Simulation summary

[B3LYP] Mg26NiSe27 [Fm-3m]: V/N = 21.0 Å³ per atom
[r²SCAN+rVV10] La5AuTe4 [I4/mmm]: V/N = 33.1 Å³ per atom
[r2SCAN] Rh3InSnSe2 [R-3m]: V/N = 18.8 Å³ per atom
[r²SCANh] Sr7CaTa16O48 [Cm]: V/N = 13.0 Å³ per atom
[r2SCAN] MgSi [Cmcm]: V/N = 18.6 Å³ per atom
[r²SCAN+U] double perovskite NiMnIn2O6: V/N = 10.4 Å³ per atom
[r2SCAN] Gd3GaN [Pm-3m]: V/N = 22.2 Å³ per atom
[r²SCAN+U] Mg2MnF6 [P-31m]: V/N = 11.5 Å³ per atom
[r2SCAN] MnPd3Cu4 [Pmm2]: V/N = 13.2 Å³ per atom
[r²SCAN+rVV10] Pt2In3 [P-3m1]: V/N = 19.9 Å³ per atom
[r2SCAN] Ba3InN [C2/m]: V/N = 36.3 Å³ per atom
[r2SCAN] Th2C2Te [C2/c]: V/N = 21.9 Å³ per atom
[HSE06] SrCd15O16 [Im-3m]: V/N = 13.2 Å³ per atom
[r²SCAN+rVV10] La2CdBi4 [P-4m2]: V/N = 32.1 Å³ per atom
[r²SCANh] Mg24Al15SbN32 [P1], spin-restricted: V/N = 10.9 Å³ per atom
[r2SCAN] Fe3Co [P4/mmm]: V/N = 11.5 Å³ per atom
[r2SCAN] Sr2CaF6 [Immm]: V/N = 15.2 Å³ per atom
[r²SCAN+U+rVV10] AlCrO3 [P2_1/m]: V/N = 10.6 Å³ per atom
[r2SCAN] Tl2Ti2O7 [Fd-3m]: V/N = 11.8 Å³ per atom
[r2SCAN] Ca2CdZnS4 [I-42m]: V/N = 26.3 Å³ per atom
[r2SCAN] Ca5Rh2 [C2/c]: V/N = 28.1 Å³ per atom
[r²SCAN+U] Ba7Ti20IrO36 [P1]: V/N = 12.5 Å³ per atom
[r²SCAN+U] Ca24BiCo5O36 [P-3]: V/N = 12.4 Å³ per atom
[r²SCAN+rVV10] BaGa2Sb2 [Pnma]: V/N = 29.1 Å³ per atom; vs experiment: volume = 29.04 Å³/atom (293 K, diffraction)